Formula, Symmetry, Case, Method, Result, lab value
In4N2PSb, "Cm, No. 8", -, SevenNet-l3i5 (machine-learned potential), V/N 22.6 Å^3/atom, -
LiIO3, "P6_3, No. 173", ε_biax = +1.6% in the (0001) plane, M06-2X, theoretical band gap 8.49 eV, unstrained LiIO3 (P63): band gap = 4.43 eV (experimental indirect gap at room temperature)
CuGdOSe, "P4/nmm, No. 129", "under uniaxial strain of +2.25% in the [100] direction, other dimensions fixed", MACE-MPA-0 (machine-learned potential), lowest zone-centre optic mode frequency (negative when imaginary) 33.49 cm⁻¹, -
ZnAgBa4, "P4/mmm, No. 123", -, HSE06, lowest zone-centre optic mode frequency (negative when imaginary) 21.68 cm⁻¹, -